## GeBi3SbTe7 in P3m1, trigonal, -0.75% (0001) biaxial strain
rVV10 results
electron band mass: 0.11 mₑ

## Ti4IrCu3 in P4/mmm, tetragonal
RPBE results
atomic volume: 15.1 A^3/atom

## MnO2 in Pnnm, orthorhombic, +3% [001] uniaxial strain, lateral dimensions fixed
MACE-MPA-0 (machine-learned potential) results
strain energy: 8.663 meV atom⁻¹
σ (uniaxial, tension positive): 9.142 GPa

## hcp Ag in P63/mmc, hexagonal
DFT (LDA) results
atomic volume: 16.1 A^3/atom
measured: volume = 17.81 Å³/atom (diffraction)